DFT results

[vdW-DF] Ni2In3, (0001) film, about 10 Å thick, with Au for the outermost In: work function = 4.43 eV
[DFT (r2SCAN)] hexagonal NiTe, Ga incorporated on the Ni sublattice, +0.5% biaxial strain in the (0001) plane, 1/16 doping: density of states within about 0.4 eV of the Fermi level = 0.618 states/eV per atom
[DFT (LDA)] AlAsGa2P2 (P3m1), neutral As vacancy, 24 atoms/cell (remark: doubtful): net spin moment of the cell = 0.485 μB, largest spin moment on one atom = 0.051 μB
[PET-OMat-S (machine-learned potential)] C6HfNb3Ti2 (C2/m): bulk modulus = 260 GPa
[PBE+rVV10L] WVS4 (C2/m), sheet, 2 layers: density of states within about 0.2 eV of the Fermi level = 0.503 states/eV per atom
[HSE06@PBE] HfS3Sn (010) (Pnma), t_film = 5.5 Å: ionization potential = 6.19 eV
[DFT (r2SCAN)] In, (110) film, about 15 Å thick, with Sb for the outermost In: work function = 4.74 eV
[SevenNet-0+D3(BJ) (machine-learned potential)] LiF (Fm-3m), (001) surface, 5.9 Å film: surface energy = 0.59 J/m² [expt.: LiF (Fm-3m): surface energy 0.34 J/m² (single crystal)]
[DFT (PBEsol)] β-SbO2 (C2/c), (001) surface, 9.1 Å film: surface energy = 1.24 J/m²
[LAK] ZrGe5N8 (R-3m), neutral N interstitial, 28-atom cell: calculated widest gap near the Fermi level = 0.678 eV, calculated gap between filled and empty levels = 0.125 eV
[DFT (PBEsol)] Al2NiRu (P4/mmm): density of states within about 0.2 eV of the Fermi level = 0.348 states/eV per atom, mean Fermi velocity = 5.316 10⁵ m/s
[PBE+D3(BJ)] GaInSeTe (R3m), -2.4% biaxial strain in the (0001) plane, indexed on the ordered cell: lattice constant a = 3.962 Å, lattice constant c = 25.19 Å
[DFT (PBEsol)] CsCl-type RuSi (110), t_film = 8.2 Å: work function = 4.99 eV
[optB86b-vdW] cubic CdF2: calculated smallest direct gap = 3.633 eV [expt.: smallest direct gap 8.4 eV]
[revPBE+D3(BJ)] CrB-type CaSi (001), t_film = 7.7 Å: density of states within about 0.2 eV of the Fermi level = 0.477 states/eV per atom
[DFT (r2SCAN)] CGeSi2 (Cm), As incorporated on the Ge sublattice (site 1 of 2), dopant: As, 25%: density of states within about 0.4 eV of the Fermi level = 0.129 states/eV per atom
[SevenNet-0 (machine-learned potential)] Ge4Hf3Si4V (C222): shear modulus (Hill average) = 49.89 GPa, Young's modulus (Hill average) = 133.8 GPa, highest zone-centre vibration of the computed cell = 287.0 cm⁻¹, energy of mixing from VSiGe and HfSiGe in the F222 structure = 16.38 meV/atom
[PBE0@PBE] corundum-type In2O3 (0001), t_film = 9.8 Å: ionization potential = 8.01 eV [expt.: In2O3 (Ia-3): ionisation energy 8.15 eV]
[revPBE] fcc Cu (001), t_film = 14.3 Å: work function = 4.39 eV [expt.: work function 4.59 eV (fcc, single crystal, (001) face)]
[BLYP] alpha-cristobalite-like CO2 (001), t_film = 4.2 Å: ionization potential = 8.97 eV
[HSE06+D3(BJ)-ATM] AlGaN5Sc3 (Imm2): calculated band gap = 1.96 eV
[DFT (PBE)] Co2Rh (11-20) (P-3m1), t_film = 3.9 Å: mean distance to the nearest neighbour = 2.385 Å, distance between the film's outermost nuclei = 2.566 Å, shortest distance between two atoms = 2.248 Å
[WC] FeMn2SSe2 (P3m1), neutral Se vacancy (next to 3 Fe and 3 Mn), 24 atoms/cell: density of states within about 0.4 eV of the Fermi level = 0.729 states/eV per atom, spin polarisation near the Fermi level = -14.58 %, net spin moment of the cell = 40.19 μB, largest spin moment on one atom = 4.147 μB
[HSE03] GeN4Si2 (010) (P21/m), t_film = 7.4 Å: calculated band gap = 1.95 eV
[DFT (PBE)] HfO2 (P42/nmc), (100) surface, 5.4 Å film: electron affinity = 2.21 eV [expt.: HfO2 (phase not stated): electron affinity 2.5 eV]
[DFT (LDA)] CdMg2S4Zn (I-42m), Mn incorporated on the Zn sublattice, +1.2% biaxial strain in the (001) plane, 1/4 doping (remark: doubtful: it includes the strain energy of another functional's geometry): substitution energy = 1.02 eV
[DFT (PBEsol)] HfZrTi2N4 (P-1), Mo substituting for Ti, 1 in 8: substitution energy = 2.81 eV
[DFT (r2SCAN)] As2LiSn2 (11-20) (R-3m), t_film = 4.0 Å (remark: doubtful: it includes the strain energy of another functional's geometry): surface energy = 0.61 J/m²
[DFT (r2SCAN)] ZnO (F-43m): shear modulus (Hill average) = 41.06 GPa, Young's modulus (Hill average) = 112.9 GPa, elastic constant C11 = 176.4 GPa, elastic constant C12 = 137.1 GPa, elastic constant C44 = 66.94 GPa [expt.: ZnO (P63mc): Young's modulus 123 GPa (298 K, isotropic average from single-crystal elastic constants); ZnO (wurtzite, P63mc): shear modulus 46.3 GPa (single crystal, 298 K, Hill average from single-crystal constants, ultrasonic pulse)]
[EAM (force field)] NiCu5 (P4/mmm), (110) surface, 7.1 Å film: surface energy = 2.20 J/m²
[DFT (PBEsol)] Sc3In2N5 (C2/m), (110) surface, 9.1 Å film: ionization potential = 4.03 eV
[DFT (r2SCAN)] GaIn2Sb3 (Imm2): volume = 33.0 Å³ per atom